When SnS2 (hexagonal, P-3m1) is measured, the band gap is 2.3 eV.
Task: estimate the HSE result for SnS2 [P21/c].
Answer: calculated band gap 3.13 eV

Q: What does GW (G₀W₀@HSE06) give for AlBiTe [Pnma]?
A: The calculated band gap is 1.65 eV.

Task: estimate the DD-r²SCANH result for Ag<sub>2</sub>SiS<sub>3</sub> [Cmc2<sub>1</sub>].
Answer: calculated band gap 2.74 eV

Q: What does HSE give for Ta<sub>2</sub>IrNi<sub>8</sub> [C2/m] (biaxially strained by -0.75% in the (001) plane)?
A: The calculated band gap is 0.00 eV.

Task: estimate the DFT-LDA result for Mn<sub>2</sub>CuCd [F-43m] (at the lattice parameters of Mn<sub>2</sub>CuIn).
Answer: calculated band gap 0.00 eV

Task: estimate the WC result for ordered GeTe<sub>0.5</sub>S<sub>1.5</sub> [C2].
Answer: calculated band gap 1.61 eV

Q: What does RS-DDH give for ordered Ba<sub>0.25</sub>Sr<sub>0.75</sub>O<sub>2</sub> [Fmmm]?
A: The calculated band gap is 5.33 eV.

Q: What does rev-vdW-DF2 give for YIn<sub>2</sub>AlN<sub>4</sub> [C2/m] (at the lattice parameters of YSc<sub>2</sub>AlN<sub>4</sub>)?
A: The calculated band gap is 1.24 eV.

Q: What does HSE give for Cu4In2Al2S6TeSe [P1] (at 1 GPa)?
A: The calculated band gap is 1.87 eV.

Task: estimate the HSE result for LiNbIrTl [F-43m] (at the lattice parameters of LiNbIrAl).
Answer: calculated band gap 1.46 eV

Experiment gives LuBi (Fm-3m) a band gap of 0 eV (metallic, no gap).
Q: What does vdW-DF2 give for NaCl-type lutetium bismuthide?
A: The calculated band gap is 0.00 eV.

Task: estimate the OFR2 result for FePdS<sub>2</sub> [P-6m2].
Answer: calculated band gap 0.00 eV

When unstrained ZrRuSi (Fe2P type, P-62m) is measured, the band gap is 0 eV (a metal, no gap).
Task: estimate the BEEF-vdW result for ZrRuSi [Pnma] (ε_[001] = +1.2%, uniaxial).
Answer: calculated band gap 0.00 eV

Task: estimate the DFT-LDA result for C<sub>5</sub>H<sub>12</sub>Cl<sub>2</sub>N<sub>2</sub>Pd [P2<sub>1</sub>2<sub>1</sub>2<sub>1</sub>] (at p = 1.5 GPa).
Answer: calculated band gap 2.05 eV

Task: estimate the HSE result for SrCaAuN [Cmcm].
Answer: calculated band gap 0.00 eV

Q: What does r²SCAN give for C<sub>6</sub>H<sub>18</sub>Cr<sub>2</sub>N<sub>12</sub> [R-3] (ε_[1-100] = +0.8%, uniaxial)?
A: The calculated band gap is 2.92 eV.